Formula, Symmetry, experiment, Method, Average volume per atom [Å^3/atom]
CoPt, Pm-3m, CoPt (P4/mmm): volume 13.34 Å³/atom (diffraction), EAM (force field), 12
Na6AsPS4Se4, P1, -, PBEsol, 23
CaOsO3, I4/mcm, -, LDA, 11
LiNbMoO6, R3, -, PET-OMat-S (machine-learned potential), 12